DFT results

When CoF₁₁NaZr₂ [C2/m] is calculated with GGA-PBE, the mean atomic volume is 15 Å³/atom. In experiments on CoF11NaZr2 (C2/m), the volume is 13.98 Å³/atom (293 K, diffraction).
When Sb₂Se₅Sn₂ [Cm] is calculated with r²SCAN, the mean atomic volume is 29 Å³/atom.
We ran GGA-PBE on half-Heusler BiDyPt ((001)-plane biaxial strain: -1%) and found that its mean atomic volume is 26 Å³/atom.
When 6H-SiC [P63mc] is calculated with GGA-PBE, the mean atomic volume is 10 Å³/atom. When it is measured, the volume is 10.36 Å³/atom (6-layer polytype, diffraction).
When LaLuO₃ [P2₁/m] ((100)-plane biaxial strain: +2.4%) is calculated with PET-OMat-S+D3(BJ) (machine-learned potential), the mean atomic volume is 15 Å³/atom.
We ran LDA on O₂Sr [Cmmm] (pressure: 4 GPa) and found that its mean atomic volume is 13 Å³/atom. Experiment gives O2Sr (I4/mmm) at ambient pressure a volume of 13.76 Å³/atom (diffraction).
We ran CHGNet 0.3.0+D3(BJ) (machine-learned potential) on rhombohedral AlBiO₃ [R3c] ((0001)-plane biaxial strain: -3%) and found that its mean atomic volume is 11 Å³/atom.
We ran GGA-PBEsol on HfZr5N6 [P-6m2] (+2% biaxial strain in the (10-10) plane) and found that its mean atomic volume is 12 Å³/atom.